{"formula": "LiPdBe4", "sg": "F-43m, no. 216", "xc": "r²SCAN", "volume [Å3/atom]": 9.6}
{"formula": "Th3OsC3", "sg": "Cmcm, no. 63", "xc": "r²SCAN", "volume [Å3/atom]": 18.2}
{"formula": "Ti5Ga3", "sg": "I4/mcm, no. 140", "observed": "Ti5Ga3 (P63/mcm): volume = 16.55 Å³/atom (diffraction)", "xc": "r²SCAN", "volume [Å3/atom]": 16.5}
{"formula": "HfZn", "sg": "Pm-3m, no. 221", "xc": "r²SCAN", "volume [Å3/atom]": 17.6}
{"formula": "AgMg2GaTe4", "sg": "I-42m", "xc": "r²SCAN", "volume [Å3/atom]": 32.2}
{"formula": "FeBe", "sg": "P4/mmm, no. 123", "xc": "r²SCAN", "volume [Å3/atom]": 9.6}
{"formula": "Ce6Mg23Si", "sg": "Fm-3m", "observed": "volume = 25.86 Å³/atom (298 K, diffraction)", "xc": "r²SCAN", "volume [Å3/atom]": 25.8}
{"formula": "Ba6ZrO8", "sg": "Fm-3m, no. 225", "xc": "r²SCAN", "volume [Å3/atom]": 20.9}
{"formula": "TiGeSi", "sg": "C2/c", "xc": "r²SCAN", "volume [Å3/atom]": 14.9}
{"formula": "Cr3B2", "sg": "P4/mbm", "case": "no spin", "xc": "r²SCAN", "volume [Å3/atom]": 8.8}
{"formula": "Y4ZnSe3", "sg": "I4/mmm, no. 139", "xc": "r²SCAN", "volume [Å3/atom]": 24.3}
{"formula": "Li2PdCl4", "sg": "Cmce, no. 64", "xc": "r²SCAN", "volume [Å3/atom]": 19.8}